Simulation summary

r2SCAN+rVV10 run on hexagonal ZrTe2 (zirconium ditelluride) [P6_3mc] finished: volume = 31.6 Å³/atom
r2SCAN+rVV10 run on monoclinic PtAlTe4 [C2/m] finished: volume = 26.1 Å³/atom
r2SCAN+rVV10 run on Ge0.75Zn0.25Se [Pnma], random alloy finished: volume = 24.6 Å³/atom
r²SCAN run on Ti2.25V0.75B4 [Immm], random-alloy phase finished: volume = 9.3 Å³/atom
r2SCAN+rVV10 run on AgIn0.25Ga0.75Te2 [I-42d], random-alloy phase finished: volume = 30.9 Å³/atom
r2SCAN+rVV10 run on SnSb2Se5 [P1] finished: volume = 33.2 Å³/atom
r²SCAN run on Pt [Fm-3m] finished: volume = 15.3 Å³/atom; vs lab value: volume = 15.08 Å³/atom (diffraction)
r²SCAN run on orthorhombic YNiSn [Pnma] finished: volume = 20.2 Å³/atom; vs lab value: volume = 20.23 Å³/atom (diffraction)